Computed values

[LDA] dicalcium plumbide (Ca2Pb) (Fm-3m, #225): volume = 33.9 Å³ per atom
[PBEsol] lead(II) bromide (PbBr2) (P42/mnm, #136), -1% (001) biaxial strain: mean electronic dielectric constant ε_∞ = 5.212, mean long-wavelength refractive index = 2.283; vs observed: unstrained PbBr2 (Pnma): refractive index 2.53 (white light)
[r²SCAN] YGaO3 (C2/m, #12): formation energy per atom = -2.88 eV/atom
[LDA] Ca2SnGeF8 (P4mm), at 2 GPa: calculated energy band gap = 3.34 eV
[MACE-MPA-0 (machine-learned potential)] NiMn (R-3m, #166), +3% (0001) biaxial strain: volume = 12.0 Å³ per atom; vs observed: unstrained NiMn (P4/mmm): volume 11.89 Å³/atom (diffraction)
[revTPSS] MnC2O6 (P21/c, #14), ferromagnetic: largest atomic spin magnetic moment = 2.860 μ_B
[PBE+D3(BJ)] WSSe (P63mc, #186), with the lattice vectors of ReSSe: average nearest-neighbor distance = 2.437 Å, avg. NN distance at the W site (6 neighbors) = 2.457 Å
[PBE] K4BePAs (R3m, #160): conduction-band effective mass = 0.28 m₀